Crystal	Symmetry	Theory	Remark	Result	experimental value
witherite (barium carbonate)	Pnma	optB86b-vdW	-	unit cell dimension a 6.318 angstrom; b lattice parameter 5.337 angstrom; cell parameter along the c axis 8.912 angstrom	a = 6.434, b = 5.316, c = 8.906 Å (diffraction, on the paper's own axes)
HfRh3	Pm-3m	optB88-vdW	-	unit cell dimension a 3.940 angstrom	a = 3.912 Å (experimental value quoted from earlier work)
CsCl-type YMg	-	vdW-DF-cx	-	unit cell dimension a 3.772 angstrom	a = 3.797 Å (diffraction)
zinc-blende boron arsenide	-	BEEF-vdW	-	unit cell dimension a 4.824 angstrom	a = 4.777 Å
diniobium carbide	Pnma	DFT-PBEsol	-	unit cell dimension a 10.875 angstrom; b lattice parameter 3.073 angstrom	-
CsGdHgSe3	Cmcm	r²SCAN+rVV10	-	unit cell dimension a 4.270 angstrom; b lattice parameter 15.812 angstrom; cell parameter along the c axis 11.096 angstrom	a = 4.238, b = 15.73, c = 11.011 Å (153 K, diffraction, on the paper's own axes)
B2 ZrRu	Pm-3m	MS2	-	unit cell dimension a 3.250 angstrom	a = 3.253 Å (diffraction)
2-manganese tetraphosphide	P-1	revPBE	-	unit cell dimension a 5.133 angstrom; b lattice parameter 5.863 angstrom; cell parameter along the c axis 5.893 angstrom; interaxial angle alpha 107.30 deg; lattice angle β 115.83 deg; lattice angle γ 93.73 deg	a = 5.861, b = 5.104, c = 5.836 Å (diffraction, on the paper's own axes)
CsBiGeS4	P21/c	DFT-HSE06	-	unit cell dimension a 6.715 angstrom; b lattice parameter 7.075 angstrom; cell parameter along the c axis 19.462 angstrom; lattice angle β 111.89 deg	-
sulvanite (Cu3VS4)	-	DFT-HSE06	-	unit cell dimension a 5.458 angstrom	a = 5.37 Å (cubic, P-43m cell)
β-yttrium fluoride	-	DFT-PBE	-	unit cell dimension a 6.180 angstrom; b lattice parameter 6.922 angstrom; cell parameter along the c axis 4.851 angstrom	a = 6.367, b = 6.858, c = 4.393 Å (orthorhombic beta-YF3 type, 293 K, Pnma setting, X-ray diffraction, on the paper's own axes)
Tl2Hg3Se4	C2/c	DFT-PBEsol	-	unit cell dimension a 11.942 angstrom; b lattice parameter 6.952 angstrom; cell parameter along the c axis 13.190 angstrom; lattice angle β 116.77 deg	-
Heusler Pd2HfAl	Fm-3m	AM05	-	unit cell dimension a 6.346 angstrom	a = 6.373 Å (polycrystal, powder X-ray diffraction)
KYbSiS4	P2_1	BLYP	-	unit cell dimension a 6.650 angstrom; b lattice parameter 6.843 angstrom; cell parameter along the c axis 8.806 angstrom; lattice angle β 106.02 deg	a = 6.316, b = 6.557, c = 8.571 Å (single crystal, 298 K, single-crystal X-ray diffraction, on the paper's own axes)
Eu2ZnGe2OS6	P-42_1m	RPBE	-	unit cell dimension a 9.593 angstrom; cell parameter along the c axis 6.294 angstrom	a = 9.397, c = 6.159 Å (powder XRD)
wurtzite copper hydride	-	PBE+D3	-	unit cell dimension a 2.809 angstrom; cell parameter along the c axis 4.494 angstrom	a = 2.893, c = 4.614 Å (wurtzite)
L12 ErPt3	-	r²SCANh	-	unit cell dimension a 4.056 angstrom	a = 4.05 Å (ordered Cu3Au type)
Ir2S3	Pbcn	r²SCANh	-	unit cell dimension a 8.475 angstrom; b lattice parameter 6.010 angstrom; cell parameter along the c axis 6.153 angstrom	-
molybdenum borocarbide	Cmcm	HSE06+D3	-	unit cell dimension a 3.049 angstrom; b lattice parameter 17.148 angstrom; cell parameter along the c axis 3.014 angstrom	-
PbVO3Cl	Pnma	RPBE	it relaxed far from the starting structure	unit cell dimension a 12.217 angstrom; b lattice parameter 5.360 angstrom; cell parameter along the c axis 8.435 angstrom	a = 10.03, b = 5.273, c = 7.173 Å (295 K, powder X-ray diffraction, on the paper's own axes)
orthorhombic europium(III) fluoride	-	rVV10	-	unit cell dimension a 6.700 angstrom; b lattice parameter 7.089 angstrom; cell parameter along the c axis 4.403 angstrom	a = 6.623, b = 7.018, c = 4.396 Å (293 K, X-ray diffraction, on the paper's own axes)
monoclinic nickel diphosphide	-	HSEsol	-	unit cell dimension a 6.359 angstrom; b lattice parameter 5.535 angstrom; cell parameter along the c axis 5.557 angstrom; lattice angle β 119.17 deg	a = 6.374, b = 5.616, c = 5.629 Å (single crystal, 100 K, single-crystal X-ray diffraction, on the paper's own axes)
inverse Heusler Fe2CoGa	-	PBE+D3	-	unit cell dimension a 5.667 angstrom	-
ThSi2-type barium digermanide	-	revTPSS	-	unit cell dimension a 4.746 angstrom; cell parameter along the c axis 14.668 angstrom	a = 4.755, c = 14.73 Å (alpha-ThSi2 type, high-pressure phase, X-ray diffraction)